Within DFT (r2SCAN), cubic ReO3 (P = 12 GPa) is found to have a N(E) within ~0.2 eV of E_F of 0.197 states/eV per atom, a mean Fermi velocity ⟨v_F⟩ of 9.497 10⁵ m/s, a Drude plasma energy ħω_p averaged over directions of 6.094 eV and an orientation-averaged ρλ product of 12.56 10⁻¹⁶ Ω m². In the lab, ReO3 (Pm-3m) shows a plasma energy of 5.5 eV (by Drude analysis of optical data, on a bulk sample).

MoSi2C3 (I-4m2) was studied in hybrid DFT (HSE06), where its N(E) within ~0.2 eV of E_F equals 0.348 states/eV per atom.

Within DFT (r2SCAN), Ti4B2PSe (P-6m2) is found to have a N(E) within ~0.2 eV of E_F of 0.492 states/eV per atom.

Within DFT-PBEsol, Hf3CN2 (Immm) is found to have a N(E) within ~0.2 eV of E_F of 0.257 states/eV per atom, a Hill-averaged shear modulus G_H of 187.3 GPa, a modulus of elasticity (Hill average) of 456.9 GPa, a Drude plasma energy ħω_p averaged over directions of 7.225 eV, an orientation-averaged ρλ product of 9.255 10⁻¹⁶ Ω m² and a VRH Poisson's ratio of 0.220.

CuP (Cmcm) (on the lattice of RuP) was studied in mBEEF, where its N(E) within ~0.2 eV of E_F equals 0.394 states/eV per atom.

Within DFT-PBEsol, ZnGe (C2/m) is found to have a N(E) within ~0.2 eV of E_F of 0.212 states/eV per atom, a mean Fermi velocity ⟨v_F⟩ of 9.604 10⁵ m/s, a Drude plasma energy ħω_p averaged over directions of 5.818 eV and an orientation-averaged ρλ product of 16.42 10⁻¹⁶ Ω m².

Ta2Si (I4/mcm) was studied in hybrid DFT (HSE06), where its N(E) within ~0.2 eV of E_F equals 0.378 states/eV per atom.

Within HSE12s, BiScSe (I4/mmm) (remark: doubtful: the k-mesh, or the interpolation on it, may be too coarse) is found to have a N(E) within ~0.2 eV of E_F of 0.050 states/eV per atom.